Calculated properties

HSE06 hybrid DFT run on cubic Sc4C3 (No. 220), point defect Ta_Sc, 1/16 substitution finished: calculated widest DOS gap near the Fermi level EF = 0.672 eV, calculated ε(lowest unoccupied) − ε(highest occupied) = 0.000 eV
HSE06 hybrid DFT run on monoclinic K2Li2ZrTe4 (No. 5) finished: calculated widest DOS gap near the Fermi level EF = 2.225 eV, calculated ε(lowest unoccupied) − ε(highest occupied) = 2.225 eV
DFT (PBEsol) run on monoclinic Al2Ti2GeO9 (No. 12) finished: calculated widest DOS gap near the Fermi level EF = 2.206 eV, calculated ε(lowest unoccupied) − ε(highest occupied) = 2.206 eV
r2SCAN+D3(BJ) run on monoclinic Sn3PtS4Se4 (No. 6), point defect Al_Sn (next to 3 S and 3 Se), 1/6 substitution finished: calculated widest DOS gap near the Fermi level EF = 0.693 eV, calculated ε(lowest unoccupied) − ε(highest occupied) = 0.000 eV
HSE06+D3(BJ) run on In3GaSe2S2 (P3m1), As substituting for S (site 4 of 4), 1 in 12 finished: calculated widest DOS gap near the Fermi level EF = 0.705 eV, calculated ε(lowest unoccupied) − ε(highest occupied) = 0.259 eV, total magnetization of the cell = 1 Bohr magnetons, largest on-site spin moment = 0.221 Bohr magnetons
HSE06 hybrid DFT run on orthorhombic BaCaZnTe3 (No. 63), point defect Va_Ba⁰, 36-atom supercell finished: calculated widest DOS gap near the Fermi level EF = 2.093 eV, calculated ε(lowest unoccupied) − ε(highest occupied) = 0.000 eV
r2SCAN meta-GGA run on chalcopyrite magnesium germanium phosphide, point defect Au_Ge, 1/8 substitution finished: calculated widest DOS gap near the Fermi level EF = 1.315 eV, calculated ε(lowest unoccupied) − ε(highest occupied) = 0.000 eV [experiment: undoped MgGeP2 (sphalerite, F-43m): band gap = 2.0 eV]
GW (G₀W₀@r2SCAN) run on monoclinic B6P5As (No. 8) finished: calculated widest DOS gap near the Fermi level EF = 1.867 eV, calculated ε(lowest unoccupied) − ε(highest occupied) = 1.867 eV
HSE06 hybrid DFT run on tetragonal Ga2PSb (No. 122) finished: calculated widest DOS gap near the Fermi level EF = 1.603 eV, calculated ε(lowest unoccupied) − ε(highest occupied) = 1.603 eV
PBE0 run on triclinic Cs2PbO2 (No. 2) finished: calculated widest DOS gap near the Fermi level EF = 3.390 eV, calculated ε(lowest unoccupied) − ε(highest occupied) = 3.390 eV
r2SCAN meta-GGA run on nickel orthosilicate spinel, point defect Na_Ni, 1/16 substitution (remark: doubtful: the moment doesn't fit the electron count, so bands are partly filled on this k-mesh) finished: calculated widest DOS gap near the Fermi level EF = 2.183 eV, calculated ε(lowest unoccupied) − ε(highest occupied) = 0.000 eV
DFT-LDA run on YMnGeO5 (P-1) finished: calculated widest DOS gap near the Fermi level EF = 0.517 eV, calculated ε(lowest unoccupied) − ε(highest occupied) = 0.517 eV
HLE16 run on Pt3SnSeS7 (Cm), neutral Pt vacancy (site 1 of 3), 24-atom cell finished: calculated widest DOS gap near the Fermi level EF = 0.634 eV, calculated ε(lowest unoccupied) − ε(highest occupied) = 0.634 eV
DD-r2SCANH run on tetragonal cesium sodium iron chloride (No. 139) finished: calculated widest DOS gap near the Fermi level EF = 4.602 eV, calculated ε(lowest unoccupied) − ε(highest occupied) = 4.602 eV, largest on-site spin moment = 4.288 Bohr magnetons [experiment: Cs2NaFeCl6 (Fm-3m): optical gap = 2.1 eV (roughly, at room temperature, by optical absorption and photoluminescence, on a single crystal), ordered moment = 3.4 μB (for Fe, 1.5 K, neutron powder diffraction)]
HSE06 hybrid DFT run on tetragonal sodium gallate (No. 122), point defect Li_Na, 1/8 substitution finished: calculated widest DOS gap near the Fermi level EF = 4.548 eV, calculated ε(lowest unoccupied) − ε(highest occupied) = 4.548 eV
M06-SX run on ZnAl2O4 spinel (Fd-3m) finished: calculated widest DOS gap near the Fermi level EF = 6.494 eV, calculated ε(lowest unoccupied) − ε(highest occupied) = 6.494 eV
r2SCAN meta-GGA run on tetragonal tungsten trioxide (No. 129) finished: calculated widest DOS gap near the Fermi level EF = 0.914 eV, calculated ε(lowest unoccupied) − ε(highest occupied) = 0.914 eV [experiment: WO3 (monoclinic, P21/c): band gap = 2.8 eV]
DD-RSH-CAM run on tetragonal manganese sulfide (No. 119) finished: calculated widest DOS gap near the Fermi level EF = 3.524 eV, calculated ε(lowest unoccupied) − ε(highest occupied) = 3.524 eV, largest on-site spin moment = 4.411 Bohr magnetons [experiment: MnS (α, Fm-3m): ordered moment = 5 μB (for Mn, 4.2 K)]
optB88-vdW run on In3GaSeS3 (Pm) finished: calculated widest DOS gap near the Fermi level EF = 1.414 eV, calculated ε(lowest unoccupied) − ε(highest occupied) = 1.414 eV
r2SCANh run on monoclinic KH3Cu2P2O8F2 (No. 12), point defect Va_H⁰ (1-fold site), 36-atom supercell (remark: doubtful: the moment doesn't fit the electron count, so bands are partly filled on this k-mesh) finished: calculated widest DOS gap near the Fermi level EF = 2.234 eV, calculated ε(lowest unoccupied) − ε(highest occupied) = 0.000 eV, total magnetization of the cell = 4 Bohr magnetons, largest on-site spin moment = 0.834 Bohr magnetons
HSEsol run on tetragonal lithium gallate (No. 122) finished: calculated widest DOS gap near the Fermi level EF = 4.968 eV, calculated ε(lowest unoccupied) − ε(highest occupied) = 4.968 eV [experiment: LiGaO2 (Pna21): band gap = 5.6 eV (powder, optical band gap)]
HSE06 hybrid DFT run on tetragonal MgGa2Te4 (No. 82) finished: calculated widest DOS gap near the Fermi level EF = 2.220 eV, calculated ε(lowest unoccupied) − ε(highest occupied) = 2.220 eV
HSE06 hybrid DFT run on Nb2Ru3Sn2 (R3m) finished: calculated widest DOS gap near the Fermi level EF = 0.738 eV, calculated ε(lowest unoccupied) − ε(highest occupied) = 0.738 eV
r2SCANh run on tetragonal Ag2Bi2O2SSe (No. 99) finished: calculated widest DOS gap near the Fermi level EF = 1.333 eV, calculated ε(lowest unoccupied) − ε(highest occupied) = 1.333 eV
HSE06 hybrid DFT run on indium arsenide, point defect Pt_In, 1/16 substitution (remark: doubtful: a hybrid seldom loses a moment, so this one has probably kept a false state from its start) finished: calculated widest DOS gap near the Fermi level EF = 0.255 eV, calculated ε(lowest unoccupied) − ε(highest occupied) = 0.000 eV, total magnetization of the cell = 0.000 Bohr magnetons, largest on-site spin moment = 0.000 Bohr magnetons [experiment: undoped InAs (F-43m): band gap = 0.35 eV (298 K)]
DD-r2SCANH run on trigonal Na6OTe2 (No. 164), point defect Va_Na⁰, 27-atom supercell finished: calculated widest DOS gap near the Fermi level EF = 2.276 eV, calculated ε(lowest unoccupied) − ε(highest occupied) = 0.763 eV, total magnetization of the cell = 1 Bohr magnetons, largest on-site spin moment = 0.611 Bohr magnetons
r2SCAN0 run on tetragonal NaLi2CrO4 (No. 121), point defect Li_Cr⁰, 32-atom supercell (remark: doubtful) finished: calculated widest DOS gap near the Fermi level EF = 1.892 eV
LAK run on orthorhombic HfSnO4 (No. 31), point defect Ta_Hf, 1/4 substitution finished: calculated widest DOS gap near the Fermi level EF = 3.114 eV, calculated ε(lowest unoccupied) − ε(highest occupied) = 0.000 eV
r2SCAN+D3(BJ) run on rhombohedral Be2BO3F (No. 167) finished: calculated widest DOS gap near the Fermi level EF = 6.877 eV, calculated ε(lowest unoccupied) − ε(highest occupied) = 6.877 eV
HSE06 hybrid DFT run on triclinic SrSi7P10 (No. 1), point defect Te_P (site 10 of 10), 5% Te-doped finished: calculated widest DOS gap near the Fermi level EF = 1.160 eV, calculated ε(lowest unoccupied) − ε(highest occupied) = 0.000 eV
DD-RSH-CAM run on cubic K3TeH (No. 221) finished: calculated widest DOS gap near the Fermi level EF = 4.859 eV, calculated ε(lowest unoccupied) − ε(highest occupied) = 4.859 eV
HSE06 hybrid DFT run on tetragonal PrTlMo2O8 (No. 126), point defect W_Mo, 1/4 substitution (remark: doubtful) finished: calculated widest DOS gap near the Fermi level EF = 3.909 eV, calculated ε(lowest unoccupied) − ε(highest occupied) = 3.909 eV